Calculated properties

LaAuPdIn (space group R3m) was studied in r²SCAN, where its electrical resistivity at 300 K equals 35 micro-ohm cm.
Within HSE12s, CdZn4SSe4 (space group R3m) is found to have an electron effective mass of 0.15 m₀.
Within r²SCAN+rVV10, CsKPdI2Cl2 (space group P2/m) (remark: doubtful: it includes the strain energy of another functional's geometry) is found to have a ΔE_f of -1.5 eV per atom.
NaLi2P (space group Fm-3m) was studied in GGA-PBEsol, where its polycrystalline transverse sound velocity equals 3.955 km/s and its Debye temperature derived from elastic moduli equals 528.2 K.
When PdCu (Pm-3m) at ambient pressure is measured, the volume is 13.34 Å³/atom (diffraction). Within DFT-LDA, CsCl-type PdCu (at 16 GPa) is found to have a cell volume per atom of 12 Å^3/atom.
Within Stillinger-Weber (force field), Hg2Cd3S2Te3 (space group R3m) is found to have a C44 of 19.68 GPa, a VRH Poisson's ratio of 0.311, an isotropic aggregate V_P of 3.429 km/s, a polycrystalline transverse sound velocity of 1.794 km/s and a Debye temperature derived from elastic moduli of 192.3 K.
Within GGA-PBEsol, Ba2ScO3F (space group P4/nmm) (-1.6% uniaxial strain along [001]) is found to have a cell volume per atom of 16 Å^3/atom.
Within vdW-DF, SrIrRhB2 (space group I-4m2) is found to have a DOS within ~0.2 eV of E_F of 0.132 states/eV per atom.
MgBe2SeS2 (space group Cc) was studied in optB86b-vdW, where its ΔE_f equals -1.2 eV per atom.
Experiment gives SrSO4 (Pnma) a volume of 12.78 Å³/atom (diffraction). Within DFT-LDA, SrSO4 (space group I4_1/amd) is found to have a cell volume per atom of 13 Å^3/atom.
K2NiF4-type Ca2SiO4 (+1% biaxial strain in the (100) plane) was studied in r²SCAN, where its calculated band gap E_g equals 4.8 eV.
BaCu2Al (space group P6_3/mmc) was studied in MS0, where its cell volume per atom equals 23 Å^3/atom.
Within r²SCAN, TiIn (space group P4/mmm) (on the lattice of TiAl) is found to have a ⟨d_NN⟩ of 2.810 Å and a mean distance between the indium site and the 12 closest atoms of 2.832 Å.
Within WC, Hf2Mo3Pt (space group R-3m) is found to have a DOS within ~0.2 eV of E_F of 0.933 states/eV per atom.
Cs2KMoBr6 (space group Fm-3m) was studied in BEEF-vdW, where its magnetic moment per atom equals 0.3 Bohr magnetons per atom.
Within HSE, MoAuSe4 (space group P2/m) is found to have a cell volume per atom of 23 Å^3/atom.